First-principles data

In the lab, PdGa (P213) shows a volume of 14.68 Å³/atom (295 K, diffraction).
Q: What does DFT (PBEsol) give for PdGa intermetallic (Pm-3m, cubic)?
A: The volume is 14.4 Å³/atom.

Measurements on Ba2SiO4 (Pnma) find a volume of 15.84 Å³/atom (diffraction).
Q: What does r2SCAN+rVV10 give for orthorhombic Ba2SiO4 (Pnma, orthorhombic)?
A: The volume is 15.7 Å³/atom.

Q: What does DFT (PBEsol) give for Ru2PdAl2 (Fmm2)?
A: The volume is 13.5 Å³/atom.

Q: What does optPBE-vdW give for Ta5In3 intermetallic (Cmmm, orthorhombic)?
A: The volume is 19.4 Å³/atom.

Task: estimate the PET-OMAD-S (machine-learned potential) result for BeCdSeTe (Pmm2) (+1.5% uniaxial strain along [001]).
Answer: volume 24.8 Å³/atom

Q: What does r2SCAN+SOC give for the strontium aluminum phosphide SrAl2P2 (R-3m, rhombohedral)?
A: The volume is 22.8 Å³/atom.

Q: What does r2SCAN+rVV10 give for Ba4AsBiO (I4mm, tetragonal)?
A: The volume is 35.1 Å³/atom.

Task: estimate the DFT (LDA) result for TiRh2Zn intermetallic (P4/mmm, tetragonal).
Answer: volume 13.4 Å³/atom

Q: What does DFT (PBEsol) give for Pd3Cu (P4/mmm)?
A: The volume is 13.8 Å³/atom.

Task: estimate the DFT (PBEsol) result for ordered CsAcSe0.5S1.5 (Pm, monoclinic) (+0.8% uniaxial strain along [100]).
Answer: volume 34.8 Å³/atom

Task: estimate the DFT (PBEsol) result for In3Al3Sb5As (P3m1, trigonal).
Answer: volume 30.7 Å³/atom

Q: What does MACE-MPA-0 (machine-learned potential) give for ordered In0.6Ga0.4P0.6As0.4 (Imm2, orthorhombic)?
A: The volume is 25.5 Å³/atom.

Task: estimate the DFT (r2SCAN) result for Fe2CrCSn (P4/mmm) (+3% uniaxial strain along [001]).
Answer: volume 12.7 Å³/atom

Q: What does TM give for ordered In0.8Ga0.2N (R3m, rhombohedral)?
A: The volume is 14.8 Å³/atom.

Q: What does BLYP+D3(BJ) give for ordered Mg0.4Hg0.4Zn0.2S (Cm, monoclinic)?
A: The volume is 22.9 Å³/atom.

Q: What does DFT (LDA) give for the magnesium zinc silicide MgZnSi (P-62m, hexagonal)?
A: The volume is 15.9 Å³/atom.